First-principles data

TaN [P63/mmc]
functional: MACE-MPA-0 (machine-learned potential)
ΔHf: -1.11 eV per atom
measured: TaN (phase not stated): formation enthalpy -1.31 eV/atom (298 K)

ScTaO2 [Pnnm]
functional: MACE-MPA-0 (machine-learned potential)
remark: doubtful: it relaxed to a cell whose proportions differ from the given one's by over 8%
volume per atom: 11.5 Å3/atom

SnGeC₄ [P3m1]
functional: PET-MAD-S 1.6 (machine-learned potential)
volume per atom: 11.4 Å3/atom

Ga₃InN₃As [Amm2]
functional: MACE-MPA-0 (machine-learned potential)
VRH shear modulus G: 37.02 GPa
Hill Young's modulus EH: 97.75 GPa
polycrystalline Poisson's ratio ν (Hill average): 0.320
empirical Vickers hardness estimate: 5.590 GPa
polycrystalline longitudinal sound velocity: 4.834 km/s
polycrystalline transverse sound velocity: 2.486 km/s

HfRhGe [P-62m], at 8 GPa
functional: r²SCAN
dilatation ΔV/V: -3.712 %

SrBaSb₄O₁₂ [P2/m], +2.25% uniaxial strain along [100], other dimensions held
functional: HSE06@PBE
calculated smallest valence-to-conduction band gap at the same k-point: 4.466 eV

TiZrSe₄ [P2₁/m]
functional: MACE-MPA-0+D3(BJ) (machine-learned potential)
volume per atom: 21.3 Å3/atom
measured: TiZrSe4 (P2/m): volume 23.13 Å³/atom (diffraction)

BAlPSb [P3m1]
functional: MACE-MPA-0 (machine-learned potential)
volume per atom: 20.2 Å3/atom

MnCoLi₆N₄ [I222], +1.5% biaxial strain in the (001) plane
functional: WC
remark: doubtful
volume per atom: 9.1 Å3/atom

SnZnO2 [P3m1], at 10 GPa
functional: PBE
volume per atom: 13.7 Å3/atom

BN (boron nitride), sheet, +3% biaxial strain in its plane
functional: Tersoff (force field)
E_strain: 50.75 meV per atom
average in-plane stress (tensile positive): 9.340 N/m

Li₃Bi (lithium bismuthide) [P6₃/mmc]
functional: PET-MAD-S 1.6 (machine-learned potential)
volume per atom: 20.9 Å3/atom

InAlPBi [P3m1], on the lattice of InAlPSb
functional: PBE+D3
N(E) within ~0.2 eV of EF: 0.259 states/eV per atom
mean Fermi velocity ⟨vF⟩: 3.506 10⁵ m/s

Al₃Ga₂YN₆ [P3m1], +1% biaxial strain in the (11-20) plane
functional: PBEsol
remark: doubtful
hole eff. mass (directional harmonic avg.): 0.547 mₑ

Co₂LiF₇ [C2/c]
functional: PBE+U
calculated lowest unoccupied minus highest occupied band energy on the Brillouin-zone sampling grid (can exceed the band gap, 0 if smaller than 0.1 eV): 2.08 eV

Zn₂MgO₃ [P6₃mc], at 6 GPa
functional: HSE06@PBE
calculated VBM–CBM gap: 3.32 eV
measured: Zn2MgO3 (alloy, P63mc): band gap 3.99 eV (film, optical transmission)

BiMnTe₃ [C2/m]
functional: vdW-DF-C09
largest single-site spin moment (m_max): 2.972 μ_B

MgZnO2 [R-3m], +1.5% uniaxial strain along [0001]
functional: optB88-vdW
volume per atom: 9.9 Å3/atom

In₂NaLiSe₄ [I-4]
functional: MACE-MPA-0+D3(BJ) (machine-learned potential)
bulk modulus: 35 GPa

orthorhombic-II hafnium oxide
functional: PBEsol
volume per atom: 9.8 Å3/atom
measured: HfO2 (P21/c): volume 11.53 Å³/atom (diffraction)

CdTe (cadmium telluride)
functional: HSE06
calculated VBM–CBM gap: 1.37 eV
measured: band gap 1.5 eV (zinc blende)

MoTaS₃Te [P3m1]
functional: r2SCAN+rVV10
volume per atom: 20.6 Å3/atom

rock salt yttrium nitride [Fm-3m], +1.6% biaxial strain in the (001) plane
functional: r²SCAN
E_strain: 7.981 meV per atom
average of the two in-plane principal stresses (tension taken as positive): 5.457 GPa

Mg₆SSe₅ [P3m1]
functional: HSEsol
calculated smallest valence-to-conduction band gap at the same k-point: 3.623 eV

In2SbAs [P-4m2], +3% uniaxial strain along [001], other dimensions held
functional: PBE
wavenumber of the lowest-lying optical phonon at the Brillouin zone centre (negative if imaginary): 36.85 1/cm

antiferrodistortive strontium titanate, -1.5% biaxial strain in the (001) plane
functional: rigid-ion Morse (force field)
remark: doubtful: this method may have relaxed the cell to another structure than the given one; without LO-TO splitting
highest Γ-point phonon frequency: 718 1/cm
measured: unstrained SrTiO3 (cubic perovskite, Pm-3m): highest zone-centre phonon 546 cm⁻¹ (earlier experimental reports)

Ga3NAs2 [P3m1]
functional: AM05
volume per atom: 19.2 Å3/atom

Pt₃Co₃Fe₂ [P-4m2]
functional: rSCAN
N(E) within ~0.2 eV of EF: 0.621 states/eV per atom
spin polarization ratio near the Fermi energy: -57.31 %
largest single-site spin moment (m_max): 3.263 μ_B

SnGeSeTe [Pmc2₁], -2% biaxial strain in the (100) plane
functional: r2SCAN+rVV10
lattice parameter a: 4.176 angstrom
unit-cell parameter b: 4.487 angstrom
c-axis length: 11.56 angstrom
D_calc: 6.102 g/cm3
average nearest-neighbor distance ⟨dNN⟩: 2.644 angstrom
minimum first-shell distance around Se: 2.498 angstrom

HfZr₃O₈ [Amm2], +0.75% biaxial strain in the (001) plane
functional: MACE-MPA-0+D3(BJ) (machine-learned potential)
E_strain: 2.143 meV per atom
average of the two in-plane principal stresses (tension taken as positive): 3.958 GPa

Cu₂SnS₃ (dicopper tin trisulfide) [Cm]
functional: LDA
N(E) within ~0.4 eV of EF: 0.348 states/eV per atom

CdMgCl₄, sheet, -2% uniaxial strain in its plane, at right angles to a shortest lattice vector
functional: HSE06@PBE
calculated smallest valence-to-conduction band gap at the same k-point: 5.794 eV